terbium iridium selenide Tb6IrSe5 in C2/m by r2SCAN (remark: 4f moments left out) -> net magnetization 0.00 μB per atom
Cr6AlSi2B6 in Cmmm by r2SCAN -> G 175 GPa, modulus of elasticity 426 GPa
calcium tin telluride Ca4SnTe5 in C2/m by r²SCAN+rVV10 -> bulk elastic modulus 42 GPa
NbBO4 in I4_1/amd by a fit to the RPA's screening (on r²SCAN's bands) -> inverse screening length 1.50 Å⁻¹
LiGaO2 in I-42d, temperature: 300 by Boltzmann equation in r²SCAN -> κl,avg at room temperature (r²SCAN) 24.8 W m-1 K-1, κ_lat along the lowest-conductivity axis (T = 300 K, BTE, r²SCAN) 21.09 W m-1 K-1, lattice thermal conductivity anisotropy ratio κ_max/κ_min at room temperature (BTE, r2SCAN) 1.53, r2SCAN Boltzmann-equation mean phonon linewidth relative to frequency at room temperature 0.80 %, Wigner coherence term as a fraction of the total lattice thermal conductivity at room temperature (r2SCAN, Boltzmann transport) 1.00 %; vs experiment: LiGaO2 (Pna21): thermal conductivity = 17 W/(m K) (single crystal, 295 K, 3-omega)
rubidium silver hydride RbAgH3 in I4/mmm by r²SCAN+rVV10 -> G 12 GPa, modulus of elasticity 29 GPa
CsLaZnTe3 in Cmcm by r2SCAN -> G 8 GPa, modulus of elasticity 20 GPa
intermetallic IrBi2 in P2_1/c by r2SCAN -> T_vis (daylight, 10 nm thick film) 16 %, localized surface plasmon resonance quality factor −ε1/ε2 at 633 nm 0.00, spectral reflectance at 633 nm 52 %, reflectance difference between polarizations at 633 nm 5 points, imaginary part of the interband dielectric function averaged over 800–2500 nm 29.8, mean absorption cross section per unit volume of a small sphere in water at wavelengths from 700 to 1350 nm 3.3 μm² per μm³
rubidium praseodymium selenide RbPrSe4 in C2 by HSE06 (remark: 4f levels left out) -> calculated min. direct gap 1.72 eV
stannous oxide (SnO) in Cmce by rev-vdW-DF2 -> cell volume per atom 18.1 Å^3/atom; vs experiment: SnO (P4/nmm): volume = 18.13 Å³/atom (296 K, diffraction)
LaIn(BO3)2 in R-3 by HSE06 -> calculated band gap Eg 5.84 eV
thorium niobium oxide ThNb3O6 in P6_322 by HSE06 -> calculated band gap Eg 0.00 eV
Tl2ZnSiTe4 in I-42m, temperature: 900, bands: hse06, carriers: holes, doping: 19 by AMSET without the carriers' screening of phonons (r²SCAN's bands fitted to HSE06's, with spin-orbit coupling) -> AMSET thermopower at 900 K for 10¹⁹ cm⁻³ hole doping 449 μV K⁻¹, peak thermoelectric power factor (PF) for holes calculated with AMSET at 900 K 5.4 μW/(cm K²), peak thermoelectric power factor (PF) for holes along the most favorable axis calculated with AMSET at 900 K 10.3 μW/(cm K²), best-to-worst-axis S²σ ratio at 900 K from AMSET, at the hole concentration that maximises the best-axis S²σ 3.0, p-type zT_max at 900 K for an assumed κ_lat 0.38
Ti3VB4CO in R3m by phonons alone in r²SCAN, at 300 K -> electron MFP at room temperature from r²SCAN 6.3 nm
intermetallic Y2Mn3Fe in R-3m, double counting: fixed, bands: r2scan, kelvin: 600, wavelength: 5000 by r²SCAN+DMFT at 600 K with a fixed double counting, paramagnetic, from the conductivity under 0.5 eV -> DMFT plasma energy from the partial conductivity sum rule with a cutoff of 0.5 eV 3.95 eV
Ba3W2O9 in R-3c by r2SCAN -> electronic contribution to the dielectric constant 3.91, min ω_opt(Γ) 57 cm-1, maximum phonon frequency ω_max at Γ (with NAC) 861 cm-1, mean infrared-active phonon frequency 99 cm-1